Simulation summary

PbGe7 (P3m1), +2.4% uniaxial strain along [1-100]
functional: DFT (PBE)
D(E) averaged from about 0.2 eV below to about 0.2 eV above E_F: 0.145 states/eV per atom
uniaxial stress σ (positive in tension): 1.937 GPa

PdCu5 (C2/m), +1.6% biaxial strain in the (010) plane
functional: SCAN
D(E) averaged from about 0.2 eV below to about 0.2 eV above E_F: 0.313 states/eV per atom

ordered Ge0.25Si0.75 (P3m1)
functional: SevenNet-l3i5 (machine-learned potential)
mean atomic volume: 21 A^3/atom

MoGeO4 (I-4m2)
functional: PET-OMAD-S (machine-learned potential)
softest optical mode frequency at q = 0 (negative if unstable): 162.4 1/cm

ordered Sn0.125Ge0.25Si0.625 (R3m)
functional: DFT (PBE)
heat of formation: 0.1 eV/atom

rhombohedral FeBiO3 (R3c)
functional: PBE+U
mean atomic volume: 13 A^3/atom
experiment: volume 12.48 Å³/atom (diffraction)

InGaN2 (P-4m2), +0.5% biaxial strain in the (001) plane
functional: DFT (PBEsol)
softest optical mode frequency at q = 0 (negative if unstable): 146.7 1/cm

Rb4HCl3 (P4/mmm)
functional: r2SCAN meta-GGA
remark: doubtful: it includes the strain energy of another functional's geometry
heat of formation: -1.7 eV/atom

fluorite CdF2 (Fm-3m), at 4 GPa
functional: DFT (PBE)
hole conductivity effective mass (directional harmonic mean): 2.763 m₀

Ga2Sr (P6/mmm)
functional: DFT-LDA
heat of formation: -0.5 eV/atom

HfSnPb2O6 (R3m), -1.5% axial strain in the [11-20] direction
functional: HSE06@PBE
remark: doubtful: the step to a band edge, which was taken from another method's bands, may not hold here
calculated energy gap: 4.5 eV

InGe2SbTe5 (P3m1)
functional: rVV10
heat of formation: -0.1 eV/atom

AsTe (Fm-3m), -0.5% equibiaxial strain in (111)
functional: DFT (PBEsol)
lattice parameter a: 5.833 Å
crystal density: 6.779 g/cm³
average nearest-neighbor distance: 2.916 Å
shortest As–X distance (X in the first shell): 2.916 Å
maximum first-shell bond length around arsenic: 2.916 Å
strain perpendicular to the (111) plane: 0.811 %

tetragonal TiBaO3
functional: DFT (PBE)
softest optical mode frequency at q = 0 (negative if unstable): -127.1 1/cm
relative permittivity ε_r (electronic contribution, averaged over directions): 5.905
static refractive index n(0) averaged over directions: 2.430
signed birefringence (n_ε − n_ω): -0.205
experiment: electronic permittivity 5.76 (square of refractive index), refractive index 2.365 (at 546 nm), size of the birefringence 0.07 (single crystal)

ordered Zn0.5Hg0.5S (P-4m2), +1.5% uniaxial deformation along [100], cell otherwise fixed
functional: SevenNet-0 (machine-learned potential)
softest optical mode frequency at q = 0 (negative if unstable): 51.39 1/cm

Al5GaAs6 (Pmm2), -1% axial strain in the [010] direction
functional: PBE0@PBE
calculated min. direct gap: 2.745 eV